{"formula": "ZnSe", "sg": "P4_2/mnm", "xc": "WC", "volume per atom [Å3/atom]": 24.3, "observed": "ZnSe (F-43m): volume 22.76 Å³/atom (diffraction)"}
{"formula": "BaTe", "sg": "P6_3/mmc", "case": "at 1.5 GPa", "xc": "r2SCAN", "volume per atom [Å3/atom]": 42.5, "observed": "BaTe (Fm-3m) at ambient pressure: volume 42.62 Å³/atom (diffraction)"}
{"formula": "AgHfZn4", "sg": "P6/mmm", "xc": "PET-OMAD-S (machine-learned potential)", "volume per atom [Å3/atom]": 15.5}
{"formula": "Nb2Pd", "sg": "I4/mcm", "xc": "PBEsol", "volume per atom [Å3/atom]": 17.0}
{"formula": "ZrAl3-type Pd3In", "sg": "I4/mmm", "xc": "HSE06", "volume per atom [Å3/atom]": 16.0}
{"formula": "Li2SiSSe2", "sg": "Cmc2_1", "xc": "HSE06", "volume per atom [Å3/atom]": 21.8}
{"formula": "MgTlAs", "sg": "P4/nmm", "xc": "PBEsol", "volume per atom [Å3/atom]": 24.5}
{"formula": "Rb2ZrClI3Br2", "sg": "Cm", "case": "+1% uniaxial strain along [001]", "xc": "HSE06", "volume per atom [Å3/atom]": 41.2}
{"formula": "SrZn2P2", "sg": "I4/mmm", "xc": "PBEsol", "volume per atom [Å3/atom]": 19.4}
{"formula": "MgPd2Ga", "sg": "Fm-3m", "xc": "PET-OMAD-S (machine-learned potential)", "volume per atom [Å3/atom]": 14.7}
{"formula": "Z-phase TaCrN", "sg": "P4/nmm", "xc": "PBEsol", "volume per atom [Å3/atom]": 10.9}
{"formula": "Mg3Nb2O8", "sg": "R-3m", "xc": "OFR2", "volume per atom [Å3/atom]": 11.8}
{"formula": "Hg3As2Cl2", "sg": "P-1", "xc": "HSE06+D3", "volume per atom [Å3/atom]": 29.6}
{"formula": "YRhSe", "sg": "F-43m", "xc": "PBEsol", "volume per atom [Å3/atom]": 20.2}
{"formula": "SrCu2Ga3", "sg": "P6/mmm", "xc": "PET-OMat-S (machine-learned potential)", "volume per atom [Å3/atom]": 18.1}
{"formula": "AgAuAl2O4", "sg": "P-6m2", "case": "+3% uniaxial strain along [0001]", "xc": "PBEsol", "volume per atom [Å3/atom]": 11.2}